DFT results

Q: What does r2SCAN+U give for CaCuV2O7 in P2/c?
A: The calculated Kane energy EP of the lowest direct interband transition is 0.02 eV, the calculated absorption onset relative to the band gap is 0.11 eV, the optical anisotropy Δn (589 nm) is 0.341 and the optical constant n at 589 nm is 2.29.

Q: What does r2SCAN+rVV10 give for Ba3TaP3O in Pnma?
A: The G-modulus is 18 GPa and the Young's modulus is 48 GPa.

Q: What does DFT (r2SCAN) give for AgCdAlTe3 in I-42d?
A: The low-frequency dielectric constant is 10.1.

Q: What does DD-RSH-CAM with spin-orbit coupling give for wurtzite-stannite Cu2HgGeS4 in Pmn21?
A: The calculated band gap is 1.58 eV.
In the lab, it shows a band gap of 1.6 eV (high-temperature orthorhombic).

Task: estimate the DFT (r2SCAN) result for Li2Cu7Zn3 in Fmmm.
Answer: principal plasma energy ratio ħω_p,mid/ħω_p,max 0.94, solar absorption efficiency of a flat surface 16 %, T_vis (daylight, 10 nm thick film) 50 %, plasmonic quality factor −ε1/ε2 at 633 nm 4.43, reflectance at 633 nm 90 % and reflectivity difference ΔR between polarisations at λ = 633 nm 3 points

Q: What does DFT (r2SCAN) give for Ba2Te3 in I4_1md?
A: The E_form is -1.64 eV atom⁻¹.

Task: estimate the DFT (r2SCAN) result for Li2AuSn in F-43m.
Answer: reflectivity difference ΔR between polarisations at λ = 633 nm 0 points

Q: What does Boltzmann equation in the hybrid HSE06 give for Ag2CuGeO4 in C2/m (temperature: 300)?
A: The mean relative phonon linewidth at 300 K (BTE, HSE06) is 1.23 % and the κC/(κP + κC) at 300 K (phonon BTE, HSE06) is 1.50 %.

Q: What does hybrid DFT (HSE06) give for Ag5Au3S4 in P1?
A: The calculated band gap is 1.87 eV.

Task: estimate the r2SCAN+U result for the (100) surface of Hg2Mn3O8 in C2/m.
Answer: IP 5.66 eV

Task: estimate the MPB, on r2SCAN with the gap of HSE06 result for scheelite-type BaMoO4 in I4_1/a.
Answer: shortest wavelength with anomalous dispersion in a waveguide 652 nm

Task: estimate the DFT (r2SCAN) result for Cu3N in Pm-3m.
Answer: incompressibility 129 GPa
In experiments on it, the bulk modulus is 114 GPa (powder, synchrotron X-ray diffraction in a diamond anvil cell).

Q: What does TASK give for wurtsalt ZnZrN2 in P3m1?
A: The calculated offset of the lowest direct gap above the band gap from the TASK meta-GGA is 0.65 eV.

Q: What does Meep, on r2SCAN+rVV10 give for LaFeSi in P4/nmm?
A: The dense-line contrast of the mask is 94.6 % and the mask's best-focus shift between two pitches is 8.6 nm.

Task: estimate the hybrid DFT (HSE06) result for ZrVO4 in P2/c.
Answer: calculated band gap 2.36 eV

Q: What does DFT (r2SCAN) give for TlGaCl4(001) surface in Pnma?
A: The surface energy per unit area is 0.07 J m-2.

Q: What does DFT (r2SCAN) give for the (10-10) surface of La3HfSb5 in P63/mcm?
A: The WF is 3.31 eV.

Task: estimate the r2SCAN, for the best-conducting or the mean polarisation result for Fe2Co3 in I4/mmm (remark: above a zero of ε1 at 2.11 eV that is too damped to count).
Answer: Epl of the lowest plasmon mode (best-conducting or average polarization) 8.82 eV

Q: What does DFT (r2SCAN) give for LaRhGe2(131) surface in Cmcm?
A: The WF is 3.75 eV.

Task: estimate the r2SCAN, Reuss's bound at 300 K result for CaRh2O4 in Pnma.
Answer: Reuss bulk modulus KR at 300 K (r2SCAN) 192.9 GPa

Task: estimate the r2SCAN+rVV10 result for BiTaO4 in Pbcn.
Answer: mean atomic volume 14.1 Å3/atom
In the lab, BiTaO4 (Pnna) shows a volume of 13.72 Å³/atom (diffraction).

Q: What does r2SCAN, from the optical spectrum give for Ti5CN4 in R-3m?
A: The Drude plasma frequency is 6.60 eV.

Task: estimate the DFT (r2SCAN) result for Fe5Ga3(111) surface in Cmmm.
Answer: surface energy per unit area 1.71 J m-2

Q: What does Meep, on r2SCAN+rVV10 give for CrTa3S6 in P6_322?
A: The extinction ratio of the wire grid at 365 nm is 19.9 dB and the wire-grid polarizer transmittance at 365 nm is 70 %.

Q: What does hybrid DFT (HSE06) give for enargite Cu3AsS4?
A: The calculated direct band gap is 0.96 eV and the calculated band-gap energy (incl. SOC) is 0.96 eV.
As measured, Cu3AsS4 (Pmn21) has a smallest direct gap of 1.44 eV (optical and photocurrent spectra) and a band gap of 1.24 eV.

Q: What does DFT (r2SCAN) give for HfGeO4 in I4_1/amd?
A: The calculated direct band gap is 5.06 eV.

Task: estimate the DFT (r2SCAN) result for UNiIr2 in P4/mmm (wavelength: 633, thickness: 10).
Answer: b* 2, CIELAB chroma 4, solar absorption efficiency of a flat surface 44 %, T_vis (daylight, 10 nm thick film) 15 %, hyperbolic window width ΔE 0.00 eV and reflectivity difference ΔR between polarisations at λ = 633 nm 2 points

Q: What does r2SCAN+rVV10 give for Pd3Te4 in P-3m1?
A: The mean atomic volume is 22.7 Å3/atom.

Task: estimate the DFT (r2SCAN) result for Hf6In2N in P-3m1.
Answer: E_form -0.58 eV atom⁻¹

Q: What does r2SCANh give for Lu2MoO6 in C2/c?
A: The E_form is -3.16 eV atom⁻¹.

Q: What does DD-RSH-CAM with spin-orbit coupling give for AlGeTe3 in P-31m?
A: The calculated difference between the lowest direct and fundamental band gaps (E_dir − Eg) in DD-RSH-CAM is 0.09 eV.

Q: What does optB88-vdW give for BiScTe3 in R3m?
A: The mean atomic volume is 32.7 Å3/atom.